First-principles data

Crystal; Space group; System; observed; Method; Remark; Result
TaWS₂Se₂; P6̄m2; -; -; optB88-vdW; doubtful; average DOS within approximately ±0.4 eV of the Fermi level 0.369 states/eV per atom
B11 ZrAg; -; (001) surface plane, 19.6 Å film; -; LDA; -; WF 4.17 eV
Sb4Se3S3; Pmn21; -; Sb4Se3S3 (alloy, Pnma): band gap = 1.33 eV (nanostructure, optical absorption); PBE0@PBE; -; computed band gap Eg 1.98 eV
YIn₂Ga₉N₁₂; P1; -; -; r²SCAN; -; V/N 12.5 A^3/atom
In2GaAs3; P3m1; (11-20) surface, 8.4 Å film; -; LDA; doubtful: it includes the strain energy of another functional's geometry; surface energy γ 0.63 J m⁻²
Ge₇C; P3m1; point defect Ga_{Ge} (site 5 of 7), 14.3% Ga; -; GFN1-xTB (tight binding); -; average DOS within approximately ±0.4 eV of the Fermi level 0.238 states/eV per atom
MgS₂; R3̄m; (112̄0) surface plane, 10.0 Å film; -; GGA-PBE; -; surface energy γ 0.57 J m⁻²
LaYO3; P3m1; (11-20) surface, 3.8 Å film; -; GGA-PBE; -; electron affinity 1.56 eV
InAl₂P₃; Imm2; (010) surface plane, 5.9 Å film; -; PET-OMAD-S+D3(BJ) (machine-learned potential); -; surface energy γ 1.30 J m⁻²
ordered MgSi₀.₅Ge₀.₅O₃; Cm; -; -; HSE06@PBE; -; computed band gap Eg 4.96 eV
Ti₂CrN₃; I4/mmm; (110) surface plane, 8.4 Å film; -; LDA; -; "average DOS within approximately ±0.2 eV of the Fermi level 0.308 states/eV per atom; degree of spin polarisation around EF -1.16 %; maximum site-projected spin moment 3.187 μB"
Mg₅Ge; R32; point defect Zn_{Mg} (next to 3 Ge and 9 Mg), 1 in 20; -; GGA-PBE; doubtful; ΔE_sub -0.07 eV
Pb4SeS3; Pm-3m; -; -; PBE0@PBE; -; "computed largest energy gap near the Fermi level 1.168 eV; computed energy separation between the highest filled and lowest empty states 1.168 eV"
alpha-tantalum metal; -; -; volume = 18.06 Å³/atom (diffraction); BLYP; -; V/N 18.9 A^3/atom
C54 titanium digermanide; Fddd; -; -; GGA-PBEsol; -; E_form -0.53 eV per atom
LuYO₃; P3m1; (112̄0) surface plane, 7.2 Å film; -; GGA-PBE; -; electron affinity 1.76 eV
zinc-blende BP; F-43m; (110) surface, 6.4 Å film; -; GGA-PBEsol; -; electron affinity 5.21 eV
Hg2Mg5ZnS4Se4; P1; -; -; GGA-PBE; -; computed band gap Eg 1.37 eV
Hf4CN3; Pm-3m; -; -; GGA-PBE; doubtful; energy of mixing ΔE_mix (reference states: HfC and HfN, both in space group Fm3̄m) -45.77 meV atom⁻¹
Nowotny–Juza LiCdAs; -; (110) surface plane, 4.5 Å film; -; GGA-PBEsol; doubtful: it includes the strain energy of another functional's geometry; surface energy γ 0.60 J m⁻²
CdSc2O4; R3m; -; -; HSE06; -; "computed largest energy gap near the Fermi level 4.601 eV; computed energy separation between the highest filled and lowest empty states 4.601 eV"
Li₉Bi₂Sb; Immm; -; -; BLYP; doubtful; electron band mass 0.36 m_e
Ga₂AlAs₂Sb; Pmn2₁; (100) surface plane, 8.2 Å film; -; GGA-PBEsol; -; ionization potential (IP) 4.96 eV
VFe; Pm-3m; -; volume = 12.32 Å³/atom (diffraction); PET-OMat-S (machine-learned potential); -; V/N 11.9 A^3/atom